Relaxed structures from a DFT study of P on O's site in ZrSiO4 (I41/amd)

They can include metastable forms and reference structures, such as a clean host or a free molecule. Learned potentials proposed many of the starting structures, and made any amorphous part.

A periodic cell (O167PSi42Zr42, charge +5), relaxed in r2SCAN:
252
Lattice="-13.2452 0 5.988 -6.6226 -13.2452 0 3.3113 3.3113 14.9701" pbc="T T T"
O -4.546 -8.265 0.348
Si -3.316 -5.022 0.735
O -6.605 -10.332 1.232
O -9.488 -12.861 1.706
O -3.341 -6.229 1.822
O -3.317 -3.807 1.836
P -1.236 0.29 2.073
Si -6.617 -4.947 2.239
Zr -3.48 -1.825 2.258
O -7.87 -8.022 2.558
Si -5.975 -10.288 2.7
O -5.457 -8.615 2.697
O -5.45 -1.653 2.666
O -1.275 -1.249 2.773
O -7.878 -11.973 3.26
O -12.001 -11.635 3.292
O -7.833 -4.999 3.316
O -5.408 -4.983 3.327
Si -6.78 -8.187 3.698
Zr -9.943 -4.945 3.736
Si -6.674 -1.641 3.75
Zr -3.318 -5.026 3.769
Zr -10.031 -11.517 3.862
O -6.839 -9.796 4.149
O -3.381 -7.116 4.142
O -3.297 -2.873 4.147
O -3.41 -0.428 4.11
O -9.881 -9.465 4.168
O -9.931 -7.041 4.164
O -9.92 -2.866 4.164
O -13.227 -9.522 4.809
O -13.245 -7.091 4.81
O -6.632 -2.872 4.802
O -6.636 -0.425 4.817
O -6.583 -7.171 4.874
O 0.142 -0.457 4.865
Zr -13.248 -5.033 5.205
Zr -6.635 -4.925 5.237
Si -9.894 -1.645 5.227
Si -3.317 -1.629 5.22
Zr -6.574 -11.711 5.311
Zr -13.291 -11.594 5.266
Si -9.899 -8.244 5.252
O -8.707 -11.591 5.64
O -2.112 -4.996 5.642
O -17.854 -11.672 5.727
O -15.38 -11.57 5.674
O -11.148 -11.543 5.686
O -11.168 -4.954 5.666
O -8.716 -4.974 5.657
O -4.546 -4.977 5.653
O -4.585 -8.363 6.287
O -15.337 -8.305 6.312
O -11.116 -8.276 6.317
O -8.641 -8.294 6.282
O -8.695 -1.656 6.318
O -4.526 -1.654 6.298
O -11.13 -1.646 6.293
O -2.073 -1.6 6.262
Zr -13.156 -1.83 6.622
Zr -13.21 -8.298 6.718
Si -9.939 -4.971 6.731
Si -3.323 -4.971 6.729
Zr -6.605 -1.64 6.743
Si -16.593 -11.622 6.752
Si -9.909 -11.573 6.757
Zr -6.607 -8.191 6.885
O -6.618 -10.352 7.069
O -13.235 -6.213 7.139
O -6.631 -3.725 7.142
O -13.245 -10.37 7.158
O -6.629 -6.148 7.169
O -13.299 -3.767 7.189
O -6.613 0.448 7.156
O 0.002 0.454 7.176
O -16.669 -10.382 7.811
O -9.895 -10.35 7.81
O -9.922 -6.194 7.801
O -3.343 -6.195 7.792
O -9.951 -3.745 7.798
O -3.305 -3.738 7.784
O -9.894 0.415 7.828
O -3.292 0.444 7.802
Si -13.207 -11.584 8.236
Si -6.612 -11.537 8.224
Zr -16.45 -8.291 8.219
Zr -3.281 -8.282 8.232
Si -13.258 -5.026 8.236
Si -6.633 -4.919 8.241
Zr -9.885 -1.677 8.238
Zr -3.311 -1.647 8.229
Zr -9.933 -8.274 8.258
O -1.216 -1.656 8.65
O -12.095 -1.627 8.572
O -5.399 -1.64 8.648
O -14.441 -8.295 8.651
O -12.013 -8.291 8.65
O -7.825 -8.266 8.689
O -5.399 -8.265 8.689
O -7.834 -1.649 8.663
O -18.556 -11.581 9.314
O -14.431 -11.579 9.302
O -11.992 -11.579 9.302
O -14.49 -5.033 9.287
O -12.038 -4.988 9.297
O -7.855 -4.94 9.303
O -5.413 -4.94 9.299
O -1.203 1.713 9.294
O 1.228 1.714 9.293
Zr -9.91 -11.579 9.738
Si -13.219 -8.298 9.734
Zr -9.942 -4.978 9.731
Zr -3.321 -4.95 9.702
Si -6.608 -1.643 9.735
Si -0.003 -1.648 9.739
Zr -16.446 -11.65 9.771
Si -6.613 -8.269 9.774
Si -13.162 -1.642 9.771
O -16.546 -9.536 10.144
O -3.3 -7.043 10.138
O -9.971 -2.879 10.136
O -3.317 -2.86 10.142
O -3.296 -0.421 10.143
O -9.919 -9.489 10.163
O -9.931 -7.06 10.162
O -9.966 -0.463 10.164
O -13.33 -2.903 10.718
O -13.239 -9.51 10.805
O -6.614 -9.487 10.84
O -13.244 -7.074 10.795
O -6.621 -7.046 10.825
O -6.618 -2.861 10.803
O -6.618 -0.421 10.8
O 0.006 -0.42 10.801
Si -16.584 -8.324 11.228
Si -9.929 -8.275 11.242
Si -3.304 -8.261 11.198
Zr -13.251 -5.007 11.219
Zr -6.645 -4.945 11.22
Si -9.946 -1.686 11.241
Si -3.312 -1.64 11.216
Zr -6.581 1.653 11.244
Zr 0.014 1.656 11.238
O -11.171 -4.965 11.647
O -8.733 -4.96 11.643
O -4.552 -4.959 11.629
O -2.099 -4.942 11.625
O -17.766 -11.591 11.676
O -15.321 -11.617 11.661
O -4.505 1.67 11.654
O -2.061 1.677 11.662
O 2.096 1.698 11.673
O -15.362 -8.274 12.292
O -11.152 -8.278 12.309
O -8.71 -8.277 12.325
O -4.512 -8.263 12.291
O -11.171 -1.701 12.307
O -8.721 -1.667 12.297
O -4.528 -1.628 12.295
O -2.094 -1.636 12.297
Zr -13.246 -8.286 12.721
Zr -6.63 -8.278 12.708
Si -9.949 -4.967 12.72
Si -3.325 -4.925 12.667
Zr -0.004 -1.661 12.721
Zr -6.625 -1.648 12.72
Si -9.911 1.647 12.745
Si -3.287 1.683 12.723
Zr -13.245 -1.695 12.779
O -13.25 -10.37 13.149
O -13.256 -6.193 13.135
O -13.266 -3.76 13.121
O -6.647 -3.747 13.139
O -6.56 -10.355 13.212
O -6.664 -6.201 13.152
O -6.612 0.438 13.15
O 0.019 0.438 13.168
O -16.532 -10.371 13.801
O -9.919 -10.355 13.809
O -9.938 -6.187 13.796
O -3.308 -6.138 13.765
O -9.942 -3.753 13.8
O -3.338 -3.716 13.758
O -9.936 0.427 13.808
O -3.297 0.467 13.802
Zr -3.28 -8.181 14.123
Zr -9.95 -8.266 14.23
Si -13.261 -4.975 14.209
Si -6.667 -4.968 14.199
Zr -9.927 -1.663 14.228
Zr -3.31 -1.598 14.194
Si 0.038 1.644 14.249
Si -6.636 1.657 14.22
O -14.457 -8.272 14.638
O -12.021 -8.275 14.644
O -5.319 -8.167 14.649
O -12.032 -1.659 14.649
O -1.22 -1.653 14.639
O -7.838 -1.638 14.636
O -7.807 -8.332 14.707
O -5.389 -1.66 14.655
O -14.477 -4.965 15.279
O -12.042 -4.962 15.283
O -7.858 -4.978 15.305
O -5.433 -4.991 15.26
O -7.847 1.654 15.301
O -5.414 1.665 15.29
O -1.195 1.668 15.33
O 1.252 1.567 15.359
Zr -3.369 -4.854 15.577
Si -13.241 -8.27 15.715
Si -6.555 -8.17 15.672
Zr -9.968 -4.962 15.706
Si -6.624 -1.635 15.71
Zr -9.93 1.659 15.72
Zr -3.363 1.675 15.698
O -16.54 -9.486 16.133
O -9.926 -7.058 16.147
O -9.934 -2.875 16.14
O -3.236 -2.858 16.131
O -3.309 -0.413 16.147
O -9.941 -9.501 16.151
O -9.938 -0.425 16.159
O -13.242 -9.484 16.795
O -13.24 -7.054 16.794
O -13.253 -2.865 16.8
O -6.651 -2.861 16.78
O -6.621 -0.427 16.796
O -6.597 -7.102 16.864
Si -9.941 -8.277 17.213
Zr -13.258 -4.96 17.205
Zr -6.686 -4.907 17.192
Si -9.937 -1.656 17.213
Zr -6.637 1.667 17.209
O -11.169 -4.985 17.638
O -8.723 -4.982 17.642
O -4.557 1.671 17.635
O -8.71 1.719 17.664
O -15.341 -8.252 18.288
O -11.141 -8.265 18.306
O -11.151 -1.667 18.297
O -8.719 -1.673 18.292
Zr -13.23 -8.275 18.693
Si -9.95 -4.995 18.702
Si -9.931 1.708 18.721
O -13.254 -3.755 19.144
O -6.603 2.894 19.142
O -13.291 -6.203 19.154
O -9.897 0.436 19.759
O -9.944 2.891 19.878
Si -13.264 -4.975 20.215
O -12.016 -1.686 20.646

A periodic cell (O167PSi42Zr42, charge +4, atomic moments summing to 0.6 μB), relaxed in r2SCAN:
252
Lattice="-13.2452 0 5.988 -6.6226 -13.2452 0 3.3113 3.3113 14.9701" pbc="T T T"
O -4.543 -8.268 0.351
Si -3.319 -5.04 0.734
O -6.588 -10.297 1.172
O -9.426 -12.785 1.653
P -7.752 -12.672 1.764
O -3.336 -6.246 1.821
O -3.336 -3.826 1.827
Si -6.616 -4.954 2.24
Zr -3.355 -1.829 2.241
O -7.881 -8.072 2.577
Si -6.231 -10.4 2.743
O -5.503 -8.687 2.7
O -1.257 -1.845 2.719
O -5.399 -1.635 2.667
O -7.732 -11.682 3.02
O -11.984 -11.654 3.275
O -7.834 -4.996 3.314
O -5.41 -4.997 3.328
Si -6.763 -8.199 3.706
Zr -9.941 -4.947 3.74
Si -6.628 -1.647 3.737
Zr -10.01 -11.524 3.815
Zr -3.318 -5.022 3.761
O -3.394 -7.122 4.142
O -3.279 -0.43 4.072
O -9.892 -9.48 4.158
O -9.934 -7.051 4.158
O -9.931 -2.871 4.175
O -3.358 -2.896 4.163
O -6.868 -9.773 4.261
O -13.219 -9.534 4.798
O -13.247 -7.098 4.81
O -6.613 -2.875 4.8
O -0.016 -0.469 4.778
O -6.624 -0.431 4.811
O -6.58 -7.158 4.866
Si -9.904 -8.258 5.242
Zr -13.243 -5.026 5.212
Zr -6.63 -4.931 5.233
Si -9.924 -1.652 5.245
Si -3.303 -1.635 5.2
Zr -6.535 -11.752 5.323
Zr -13.281 -11.607 5.258
O -8.682 -11.609 5.586
O -2.11 -5 5.644
O -17.846 -11.656 5.728
O -15.371 -11.592 5.66
O -11.121 -11.568 5.65
O -11.156 -4.981 5.659
O -8.71 -4.975 5.657
O -4.546 -4.998 5.657
O -4.586 -8.371 6.287
O -15.338 -8.316 6.309
O -11.12 -8.288 6.31
O -8.646 -8.3 6.271
O -11.152 -1.651 6.318
O -8.706 -1.663 6.317
O -4.517 -1.608 6.277
O -2.072 -1.648 6.263
Si -16.579 -11.624 6.748
Si -9.879 -11.587 6.72
Zr -13.224 -8.313 6.715
Si -9.934 -4.98 6.731
Si -3.322 -4.98 6.728
Zr -13.211 -1.859 6.739
Zr -6.608 -1.648 6.731
Zr -6.612 -8.209 6.864
O -13.231 -10.387 7.148
O -6.605 -10.373 7.078
O -6.621 -3.736 7.138
O -6.607 0.438 7.148
O -13.247 -6.249 7.151
O -6.633 -6.163 7.168
O -13.241 -3.835 7.154
O 0.026 0.43 7.169
O -16.575 -10.391 7.806
O -9.871 -10.364 7.778
O -9.915 -6.206 7.796
O -3.337 -6.201 7.795
O -9.952 -3.758 7.802
O -3.313 -3.745 7.782
O -9.898 0.412 7.824
O -3.255 0.439 7.778
Si -13.198 -11.597 8.231
Si -6.592 -11.559 8.225
Zr -16.483 -8.323 8.226
Zr -9.94 -8.284 8.242
Zr -3.286 -8.29 8.234
Si -13.252 -5.056 8.241
Si -6.632 -4.932 8.234
Zr -9.907 -1.677 8.238
Zr -3.304 -1.653 8.212
O -14.454 -8.315 8.65
O -12.02 -8.311 8.647
O -1.212 -1.667 8.644
O -12.066 -1.638 8.619
O -5.394 -1.644 8.636
O -7.829 -8.278 8.672
O -5.402 -8.268 8.676
O -7.831 -1.653 8.654
O -14.415 -11.593 9.303
O -11.975 -11.591 9.289
O -18.54 -11.542 9.324
O -14.482 -5.02 9.294
O -12.033 -5.015 9.301
O -5.412 -4.952 9.293
O -7.853 -4.945 9.298
O -1.189 1.69 9.287
O 1.245 1.692 9.298
Si -13.231 -8.312 9.727
Zr -9.943 -4.98 9.729
Zr -3.323 -4.954 9.703
Si -13.242 -1.736 9.737
Si 0.002 -1.659 9.731
Si -6.605 -1.646 9.722
Zr -3.275 1.655 9.721
Zr -16.446 -11.639 9.751
Si -6.617 -8.275 9.757
O -9.926 -9.501 10.145
O -9.936 -7.07 10.148
O -3.301 -7.049 10.142
O -9.962 -2.883 10.145
O -3.316 -2.864 10.136
O -3.292 -0.426 10.13
O -16.534 -9.542 10.153
O -9.943 -0.457 10.158
O -13.24 -9.523 10.803
O -6.615 -9.494 10.82
O -13.254 -7.089 10.791
O -6.627 -7.05 10.807
O -13.195 -2.922 10.821
O -6.612 -2.864 10.793
O -6.609 -0.428 10.795
O 0.012 -0.43 10.794
Si -16.585 -8.327 11.228
Si -9.94 -8.285 11.225
Si -3.303 -8.268 11.204
Zr -13.244 -5.016 11.231
Zr -6.646 -4.943 11.212
Si -9.941 -1.677 11.234
Si -3.308 -1.642 11.208
Zr -6.574 1.645 11.241
Zr 0.026 1.65 11.235
O -11.166 -4.988 11.648
O -8.732 -4.96 11.637
O -4.553 -4.957 11.625
O -2.101 -4.94 11.623
O -4.499 1.659 11.649
O -2.057 1.674 11.648
O -17.747 -11.622 11.686
O -15.306 -11.616 11.658
O 2.103 1.696 11.693
O -15.365 -8.276 12.294
O -11.16 -8.289 12.297
O -8.722 -8.282 12.304
O -4.518 -8.272 12.283
O -11.164 -1.651 12.303
O -8.717 -1.67 12.296
O -4.523 -1.627 12.289
O -2.09 -1.638 12.287
Zr -13.253 -8.299 12.717
Zr -6.641 -8.267 12.682
Si -9.945 -4.973 12.718
Si -3.326 -4.925 12.667
Zr -0.001 -1.665 12.719
Zr -6.621 -1.646 12.714
Si -3.279 1.675 12.717
Zr -13.239 -1.726 12.753
Si -9.887 1.638 12.75
O -13.256 -6.212 13.14
O -6.689 -6.18 13.127
O -13.262 -3.78 13.149
O -6.639 -3.735 13.132
O -13.242 -10.376 13.155
O -6.574 -10.348 13.189
O -6.606 0.436 13.155
O 0.003 0.438 13.157
O -16.524 -10.377 13.803
O -9.914 -10.361 13.8
O -9.935 -6.191 13.795
O -3.308 -6.139 13.756
O -9.95 -3.754 13.792
O -3.334 -3.715 13.757
O -9.906 0.425 13.82
O -3.278 0.461 13.798
Zr -3.3 -8.191 14.139
Zr -9.965 -8.275 14.217
Si -13.261 -5 14.221
Si -6.666 -4.957 14.19
Zr -9.925 -1.662 14.227
Zr -3.306 -1.604 14.193
Si -6.62 1.653 14.23
Si 0.025 1.653 14.228
O -14.463 -8.285 14.642
O -12.029 -8.28 14.644
O -5.395 -8.066 14.568
O -12.025 -1.673 14.645
O -1.22 -1.675 14.633
O -7.835 -1.638 14.637
O -7.85 -8.332 14.682
O -5.385 -1.654 14.653
O -14.479 -4.987 15.287
O -12.042 -4.985 15.291
O -7.861 -4.962 15.291
O -5.435 -4.985 15.253
O 1.247 1.583 15.319
O -7.833 1.654 15.315
O -5.397 1.659 15.297
O -1.181 1.686 15.329
Si -6.6 -8.124 15.631
Zr -3.357 -4.869 15.582
Si -13.246 -8.279 15.719
Zr -9.968 -4.966 15.706
Si -6.619 -1.629 15.708
Zr -9.914 1.655 15.742
Zr -3.328 1.67 15.709
O -16.54 -9.491 16.134
O -9.95 -9.501 16.142
O -9.926 -7.06 16.146
O -9.934 -2.88 16.14
O -3.245 -2.871 16.142
O -3.298 -0.423 16.145
O -9.935 -0.43 16.163
O -13.238 -9.492 16.801
O -13.246 -7.065 16.797
O -6.653 -7.069 16.832
O -13.251 -2.876 16.795
O -6.644 -2.855 16.777
O -6.618 -0.425 16.798
Si -9.939 -8.282 17.207
Zr -13.26 -4.969 17.212
Zr -6.688 -4.897 17.185
Si -9.936 -1.663 17.215
Zr -6.625 1.662 17.227
O -11.171 -4.991 17.64
O -8.726 -4.978 17.636
O -4.531 1.659 17.637
O -8.711 1.715 17.69
O -15.343 -8.266 18.295
O -11.134 -8.272 18.304
O -11.151 -1.673 18.296
O -8.717 -1.676 18.291
Zr -13.236 -8.284 18.702
Si -9.95 -4.998 18.701
Si -9.93 1.703 18.764
O -13.254 -3.762 19.142
O -13.293 -6.208 19.154
O -6.612 2.885 19.151
O -9.913 0.431 19.792
O -9.957 2.895 19.913
Si -13.263 -4.98 20.216
O -12.018 -1.692 20.644

A periodic cell (O167PSi42Zr42, charge +7), relaxed in r2SCAN:
252
Lattice="-13.2452 0 5.988 -6.6226 -13.2452 0 3.3113 3.3113 14.9701" pbc="T T T"
O -4.535 -8.208 0.322
Si -3.315 -4.924 0.705
O -6.86 -12.782 1.165
O -9.404 -12.815 1.699
O -3.33 -6.136 1.795
O -3.312 -3.748 1.835
P -7.9 -12.865 2.24
Zr -3.481 -1.779 2.248
Si -6.611 -4.9 2.253
O -5.426 -8.522 2.612
O -7.848 -8.281 2.565
O -5.443 -1.628 2.676
O -1.206 -1.125 2.767
O -7.883 -11.833 3.326
O -12.045 -11.638 3.321
Si -4.979 -10.012 3.293
O -7.826 -4.96 3.318
O -5.387 -4.953 3.317
Si -6.745 -8.22 3.703
Zr -9.938 -4.937 3.733
Zr -3.307 -4.962 3.79
Si -6.673 -1.631 3.76
Zr -10.094 -11.483 3.9
O -3.347 -7.124 4.097
O -3.273 -2.837 4.14
O -3.381 -0.402 4.101
O -9.888 -9.459 4.182
O -9.899 -7.042 4.153
O -9.917 -2.854 4.157
O -6.349 -9.649 4.438
O -13.237 -9.532 4.824
O -13.242 -7.107 4.814
O -6.633 -7.101 4.803
O -6.618 -2.862 4.811
O -6.658 -0.416 4.833
O 0.177 -0.446 4.859
Zr -13.244 -5.05 5.207
Zr -6.633 -4.921 5.243
Si -9.884 -1.636 5.219
Si -3.306 -1.602 5.224
Zr -6.581 -11.698 5.329
Zr -13.35 -11.594 5.311
Si -9.89 -8.231 5.253
O -2.111 -4.988 5.64
O -8.725 -11.568 5.659
O -11.181 -11.544 5.713
O -11.165 -4.985 5.664
O -8.713 -4.98 5.652
O -4.532 -4.983 5.651
O -17.96 -11.603 5.78
O -15.473 -11.46 5.788
O -15.337 -8.283 6.283
O -11.108 -8.269 6.317
O -8.633 -8.311 6.273
O -4.586 -8.247 6.314
O -8.696 -1.665 6.323
O -11.118 -1.645 6.287
O -4.523 -1.634 6.291
O -2.067 -1.584 6.265
Zr -13.141 -1.822 6.594
Zr -13.171 -8.302 6.71
Si -9.935 -5.004 6.723
Si -3.316 -4.974 6.74
Si -16.723 -11.585 6.823
Si -9.927 -11.579 6.775
Zr -6.599 -1.653 6.752
Zr -6.617 -8.206 6.86
O -6.597 -10.368 7.09
O -13.265 -6.222 7.147
O -13.25 -10.367 7.18
O -6.624 -6.162 7.163
O -13.291 -3.764 7.191
O -6.619 -3.738 7.151
O -6.658 0.445 7.176
O -0.008 0.443 7.177
O -9.914 -10.358 7.827
O -9.912 -6.224 7.796
O -3.313 -6.204 7.793
O -9.948 -3.778 7.787
O -3.311 -3.744 7.793
O -3.299 0.435 7.812
O -16.984 -10.311 7.932
O -9.929 0.434 7.871
Zr -16.392 -8.097 8.093
Si -6.61 -11.557 8.235
Zr -3.296 -8.296 8.232
Si -13.258 -5.02 8.237
Si -6.623 -4.94 8.245
Zr -9.878 -1.753 8.207
Zr -3.309 -1.659 8.234
Si -13.222 -11.587 8.253
Zr -9.929 -8.298 8.27
O -12.026 -8.289 8.644
O -12.054 -1.694 8.577
O -1.218 -1.666 8.648
O -5.402 -1.643 8.65
O -14.466 -8.344 8.667
O -7.828 -8.279 8.675
O -5.403 -8.282 8.683
O -7.841 -1.672 8.67
O -12.009 -11.605 9.317
O -14.463 -11.549 9.309
O -14.495 -5.026 9.287
O -12.039 -5.01 9.299
O -7.849 -4.963 9.304
O -5.404 -4.964 9.311
O -1.206 1.697 9.298
O 1.233 1.684 9.295
O -18.518 -11.578 9.406
Si -13.221 -8.311 9.737
Zr -9.935 -5.038 9.728
Zr -3.322 -4.971 9.728
Si -6.609 -1.659 9.739
Si -0.004 -1.653 9.735
Zr -3.282 1.643 9.741
Si -6.618 -8.284 9.763
Si -13.098 -1.64 9.783
Zr -16.382 -11.932 9.888
O -3.303 -7.072 10.121
O -9.962 -2.977 10.138
O -3.292 -0.443 10.142
O -16.873 -9.572 10.19
O -9.929 -9.516 10.17
O -9.932 -7.097 10.165
O -3.323 -2.889 10.158
O -9.945 -0.616 10.184
O -13.343 -2.898 10.713
O -13.226 -9.527 10.8
O -6.628 -9.501 10.83
O -13.263 -7.085 10.792
O -6.635 -7.063 10.82
O -6.6 -2.877 10.808
O -6.647 -0.431 10.8
O 0 -0.428 10.802
Si -16.624 -8.26 11.24
Si -3.316 -8.296 11.166
Zr -13.245 -5.016 11.219
Zr -6.642 -4.963 11.229
Si -3.31 -1.66 11.216
Zr 0.019 1.651 11.232
Si -9.939 -8.307 11.251
Si -9.937 -1.836 11.278
Zr -6.538 1.641 11.263
O -8.73 -4.999 11.648
O -17.734 -11.702 11.708
O -15.298 -11.67 11.692
O -4.55 -5.052 11.678
O -11.172 -5.009 11.656
O -2.104 -5.009 11.669
O -4.488 1.655 11.658
O -2.051 1.679 11.665
O -15.367 -8.363 12.226
O -11.162 -8.294 12.315
O -8.721 -8.3 12.333
O -4.53 -8.301 12.257
O -11.173 -1.772 12.313
O -8.713 -1.741 12.317
O -4.526 -1.626 12.296
O -2.095 -1.646 12.299
Zr -13.242 -8.297 12.719
Zr -6.66 -8.276 12.69
Si -9.946 -5.005 12.726
Si -3.324 -5.015 12.725
Zr -6.616 -1.665 12.727
Zr 0 -1.643 12.701
Si -3.271 1.684 12.727
Zr -13.248 -1.702 12.785
Si -9.896 1.605 12.781
O -13.234 -10.384 13.142
O -13.28 -6.207 13.134
O -13.274 -3.771 13.118
O -6.63 -3.757 13.143
O -6.514 -10.338 13.211
O -6.686 -6.209 13.158
O -6.587 0.422 13.154
O 0.014 0.452 13.171
O -16.544 -10.387 13.79
O -9.918 -10.356 13.815
O -9.932 -6.218 13.81
O -9.942 -3.788 13.804
O -3.349 -3.736 13.761
O -9.904 0.388 13.836
O -3.282 0.469 13.804
O -3.291 -6.185 13.907
Zr -3.336 -8.359 14.039
Zr -9.968 -8.28 14.25
Si -13.272 -4.987 14.208
Si -6.666 -4.973 14.204
Zr -3.314 -1.572 14.17
Si -6.62 1.646 14.217
Si 0.055 1.662 14.248
Zr -9.922 -1.705 14.25
O -14.47 -8.29 14.619
O -12.034 -8.282 14.646
O -12.032 -1.664 14.648
O -7.826 -1.664 14.643
O -1.231 -1.623 14.635
O -7.807 -8.36 14.716
O -5.312 -8.051 14.656
O -5.373 -1.664 14.655
O -14.484 -4.967 15.29
O -12.051 -4.979 15.28
O -7.852 -4.984 15.315
O -5.424 -4.992 15.269
O -7.837 1.649 15.287
O -5.404 1.66 15.295
O -1.182 1.715 15.333
O 1.262 1.576 15.363
Zr -3.379 -4.749 15.584
Si -13.26 -8.28 15.71
Si -6.557 -8.123 15.661
Zr -9.977 -4.985 15.707
Si -6.608 -1.645 15.711
Zr -9.921 1.617 15.712
Zr -3.359 1.685 15.699
O -16.549 -9.524 16.114
O -9.934 -2.909 16.143
O -3.293 -0.395 16.139
O -9.973 -9.502 16.175
O -9.953 -7.069 16.167
O -3.263 -2.839 16.161
O -9.927 -0.466 16.157
O -13.257 -9.489 16.797
O -13.265 -7.066 16.794
O -13.259 -2.871 16.792
O -6.603 -2.873 16.783
O -6.614 -0.435 16.793
O -6.641 -7.096 16.878
Si -9.981 -8.281 17.239
Zr -13.266 -4.961 17.194
Zr -6.705 -4.91 17.202
Si -9.93 -1.69 17.216
Zr -6.626 1.665 17.196
O -11.179 -5.003 17.643
O -11.145 1.614 17.627
O -8.696 1.649 17.626
O -4.551 1.672 17.642
O -8.728 -5.002 17.651
O -15.359 -8.294 18.265
O -11.179 -8.265 18.347
O -11.145 -1.69 18.296
O -8.708 -1.706 18.288
Zr -13.259 -8.257 18.697
Si -9.96 -5.01 18.705
Si -9.919 1.602 18.667
O -13.304 -6.195 19.145
O -13.247 -3.733 19.12
O -6.609 2.925 19.165
O -9.877 0.385 19.755
O -9.934 2.81 19.771
Si -13.27 -4.953 20.172
O -12.017 -1.642 20.63
